First-principles data

According to DFT (PBEsol), tetragonal RuIn3 [P42/mnm, No. 136] has a longitudinal speed of sound of 4.48 km/s, a transverse speed of sound of 2.53 km/s and a Debye temperature of 297 K. As measured, it has a Debye temperature of 258 K (single crystal, calorimetric, specific heat). At the rev-vdW-DF2 level, Au (gold) shows a longitudinal speed of sound of 3.11 km/s, a transverse speed of sound of 1.04 km/s and a Debye temperature of 135 K. Experimentally, it has a longitudinal speed of sound of 3240 m/s (293 K, hard-drawn), a transverse speed of sound of 1200 m/s (293 K, hard-drawn) and a Debye temperature of 164 K (calorimetric, low temperature). According to PBE+U, spinel iron thiochromite has a longitudinal speed of sound of 5.93 km/s, a transverse speed of sound of 3.07 km/s and a Debye temperature of 384 K. As measured, it has a Debye temperature of 250 K (cubic spinel, Moessbauer Debye temperature, Moessbauer spectroscopy). According to rVV10, hcp cobalt metal [P63/mmc, No. 194] has a longitudinal speed of sound of 6.32 km/s, a transverse speed of sound of 3.42 km/s and a Debye temperature of 509 K. As measured, it has a longitudinal speed of sound of 5.88 km/s (293 K), a transverse speed of sound of 3037 m/s, or 3.037 km/s (hcp, polycrystal) and a Debye temperature of 443 K (0 to 4.5 K, calorimetric). According to r2SCAN+rVV10, B2 caesium iodide has a longitudinal speed of sound of 2.40 km/s, a transverse speed of sound of 1.41 km/s and a Debye temperature of 129 K. When it is measured, the longitudinal speed of sound is 2.225 km/s (CsCl type, 286 K, Hill average from single-crystal constants, ultrasonic pulse), the transverse speed of sound is 1.267 km/s (CsCl structure, polycrystal, derived from elastic constants and density, VRH average) and the Debye temperature is 128 K (CsCl structure, 0 K, calorimetric, low-temperature limit, low-temperature specific heat). At the r2SCAN+rVV10 level, alpha-Sm [R-3m] shows a longitudinal speed of sound of 2.94 km/s, a transverse speed of sound of 1.74 km/s and a Debye temperature of 177 K. When Sm (R-3m) is measured, the longitudinal speed of sound is 2.875 km/s (293 K), the transverse speed of sound is 1.64 km/s and the Debye temperature is 169 K (compiled low-temperature limit). At the rev-vdW-DF2 level, Heusler Pd2HfAl [Fm-3m, No. 225] shows a longitudinal speed of sound of 4.22 km/s, a transverse speed of sound of 1.35 km/s and a Debye temperature of 180 K. In experiments on Pd2HfAl (Fm-3m), the Debye temperature is 177 K (cubic Heusler, calorimetric, heat capacity). At the DFT (PBE) level, cubic perovskite barium metastannate shows a longitudinal speed of sound of 6.04 km/s, a transverse speed of sound of 3.58 km/s and a Debye temperature of 483 K. In experiments on it, the longitudinal speed of sound is 6373 m/s (ceramic, 95% dense, ultrasonic pulse-echo), the transverse speed of sound is 3814 m/s, or 3.814 km/s (ceramic, 95% dense, ultrasonic pulse-echo) and the Debye temperature is 522 K (cubic, ceramic, from elastic constants, about 95% dense, ultrasonic pulse-echo). At the BEEF-vdW level, KAl3(SO4)2(OH)6 [R-3m] shows a longitudinal speed of sound of 6.33 km/s, a transverse speed of sound of 3.99 km/s and a Debye temperature of 587 K. According to rev-vdW-DF2, CaMn2O4 marokite has a longitudinal speed of sound of 6.63 km/s, a transverse speed of sound of 3.87 km/s and a Debye temperature of 573 K. At the rVV10 level, HfRh [Pm-3m] shows a longitudinal speed of sound of 4.01 km/s, a transverse speed of sound of 1.39 km/s and a Debye temperature of 171 K. In experiments on HfRh (phase not stated), the Debye temperature is 270 K (calorimetric, annealed 3 h at 1600 °C, low-temperature specific heat). According to r2SCAN meta-GGA, cubic Ba4Ag3Ge20 [Pm-3n, No. 223] has a longitudinal speed of sound of 4.01 km/s, a transverse speed of sound of 2.12 km/s and a Debye temperature of 244 K. In experiments on it, the Debye temperature is 240 K (type-I clathrate, diffraction, single-crystal XRD ADPs). At the MS2 level, NaI [Fm-3m] shows a longitudinal speed of sound of 2.81 km/s, a transverse speed of sound of 1.62 km/s and a Debye temperature of 166 K. In the lab, NaI (Fm-3m) shows a longitudinal speed of sound of 2.72 km/s (298 K), a transverse speed of sound of 1.518 km/s (NaCl structure, polycrystal, derived from elastic constants and density, VRH average) and a Debye temperature of 164 K (cubic, single crystal). According to BLYP, Ti2GeC MAX phase [P63/mmc, No. 194] has a longitudinal speed of sound of 6.97 km/s, a transverse speed of sound of 4.14 km/s and a Debye temperature of 566 K. In the lab, Ti2GeC (P63/mmc) shows a Debye temperature of 728 K (211 MAX phase, from elastic constants). According to DFT-LDA, ferroelectric lithium metatantalate has a longitudinal speed of sound of 5.88 km/s, a transverse speed of sound of 3.51 km/s and a Debye temperature of 533 K. When it is measured, the longitudinal speed of sound is 6.19 km/s (acoustic velocity for backward Brillouin scattering), the transverse speed of sound is 3.514 km/s (trigonal, 298 K, Hill average of measured adiabatic single-crystal elastic constants) and the Debye temperature is 504 K (from elastic constants, tantalum-rich crystal). According to RPBE, fluorite CdF2 [Fm-3m] has a longitudinal speed of sound of 4.30 km/s, a transverse speed of sound of 1.90 km/s and a Debye temperature of 247 K. Experiment gives it a longitudinal speed of sound of 4.838 km/s (fluorite, 295 K, Hill average of single-crystal constants, ultrasonic pulse), a transverse speed of sound of 2.274 km/s (fluorite, 295 K, Hill average of single-crystal constants, ultrasonic pulse) and a Debye temperature of 328 K.